DFT results

According to LDA (VWN), 3R-molybdenum diselenide (biaxial ε_∥ = -0.75%, (0001) plane) has a calculated minimum direct band gap of 1.615 eV. In experiments on unstrained MoSe2 (P63/mmc), the smallest direct gap is 1.57 eV (300 K, A exciton transition energy, exciton binding not added).

According to GW (G0W0@PBE), SnSi4C5 (#156) (pressure: 6 GPa) has a calculated minimum direct band gap of 3.016 eV.

At the HSE03 level, Sr2ZrTiO6 (Pmm2) shows a calculated minimum direct band gap of 4.209 eV.

According to PBE0@PBE, ferroelectric lithium tantalate (uniaxial ε_[11-20] = +1%, ε_⊥ = 0) has a calculated minimum direct band gap of 6.296 eV. Measurements on unstrained LiTaO3 (R3c) find a smallest direct gap of 4.9 eV (298 K).

At the revPBE level, scandium aluminate (ScAlO3) (#161) shows a calculated minimum direct band gap of 4.811 eV.

According to GW (G0W0@PBE), BN (Fm-3m) has a calculated minimum direct band gap of 6.722 eV. Experiment gives BN (hexagonal (layered), P63/mmc) a smallest direct gap of 6.42 eV (film, 300 K, photocurrent excitation spectroscopy).

According to PBE, Mg3ZnGe2Si2N8 (#1) has a calculated minimum direct band gap of 3.422 eV.

At the GW (G0W0@PBE) level, cubic cesium lead iodide (pressure: 1 GPa) shows a calculated minimum direct band gap of 1.828 eV.

According to HSE06, LaSrAlTiO6 (F-43m) has a calculated minimum direct band gap of 4.491 eV.

According to rSCAN, La2NiZnO6 (R-3) (+3% uniaxial strain along [0001]) has a calculated minimum direct band gap of 1.404 eV.

According to PBE0@PBE, Al3P2As (P3m1) has a calculated minimum direct band gap of 3.798 eV.

At the GW (G0W0@PBE) level, In2GaAlO6 (#187) (pressure: 3 GPa) shows a calculated minimum direct band gap of 3.541 eV.

According to PBEsol+D3(BJ), In3GaTeSe3 (P3m1) (-2% uniaxial strain along [0001]) (remark: doubtful: the gap is so narrow that the bands may be crossed or inverted) has a calculated minimum direct band gap of 0.126 eV.

At the TPSS level, ScInO3 (P63/mmc) shows a calculated minimum direct band gap of 2.494 eV.

According to SCAN, Y2ZrO5 (#15) has a calculated minimum direct band gap of 4.953 eV.

According to HSE06@PBE, a sheet of GaSbBr6 (+1.5% biaxial strain in its plane) has a calculated minimum direct band gap of 3.079 eV.